Calculated properties

Task: estimate the PET-OMat-S+D3(BJ) (machine-learned potential) result for ordered Si<sub>2.5</sub>Ge<sub>0.5</sub>N<sub>4</sub> (I-4).
Answer: shear modulus (VRH average) 146.6 GPa, Young's modulus (Voigt–Reuss–Hill average) 366.8 GPa, energy of mixing ΔE<sub>mix</sub> (reference states: Ge<sub>3</sub>N<sub>4</sub> and Si<sub>3</sub>N<sub>4</sub>, both in space group I-43d) 4.405 meV atom⁻¹, Poisson's ratio (Hill) 0.252, Vickers hardness (empirical model) 22.13 GPa and v<sub>L</sub> (polycrystal) 10.63 km s⁻¹

Task: estimate the r2SCAN result for Sn substituting for Ti in Hf2ZrTi2N5 (C2/m) (1 in 6).
Answer: electronic density of states near the Fermi level (within about 0.4 eV) 0.330 states/eV per atom

Q: What does r2SCAN give for a (11-20)-oriented surface of Zr<sub>2</sub>N<sub>2</sub>S (P6<sub>3</sub>/mmc) (7.1 Å film) (remark: doubtful: it includes the strain energy of another functional's geometry)?
A: The surface energy γ is 1.54 J/m^2.

Q: What does r2SCAN give for neutral V<sub>O</sub> in spinel CoCr<sub>2</sub>O<sub>4</sub> (Fd-3m) (28-atom cell)?
A: The calculated maximum gap around the Fermi energy is 1.058 eV and the calculated occupied-unoccupied gap is 1.058 eV.
As measured, undoped CoCr2O4 (Fd-3m) has a band gap of 2.5 eV (single crystal, 10 K, optical conductivity onset from reflectivity).

Task: estimate the PBE result for MgAl<sub>7</sub>P<sub>8</sub> (P-4m2) (far pair) (remark: doubtful: the moment doesn't fit the electron count, so bands are partly filled on this k-mesh).
Answer: total spin magnetic moment of the cell 0.848 μ_B and largest atomic spin magnetic moment 0.046 μ_B

Q: What does PBEsol give for a (11-20)-oriented surface of Mn<sub>2</sub>NiAuSb<sub>2</sub> (R3m) (6.4 Å film)?
A: The electronic density of states near the Fermi level (within about 0.2 eV) is 0.520 states/eV per atom and the spin polarization around the Fermi energy is 5.59 %.

Task: estimate the PET-OMat-S (machine-learned potential) result for a (010)-oriented surface of Na<sub>2</sub>CoRuO<sub>4</sub> (C2/m) (4.5 Å film).
Answer: surface energy γ 1.05 J/m^2

Q: What does r2SCAN give for the (110) surface of chalcopyrite CuGaSe2 (I-42d) (5.9 Å film)?
A: The average distance from each atom to its closest neighbor is 2.362 angstrom, the height difference between the highest and lowest nuclei in the film is 4.579 angstrom and the shortest interatomic distance is 2.324 angstrom.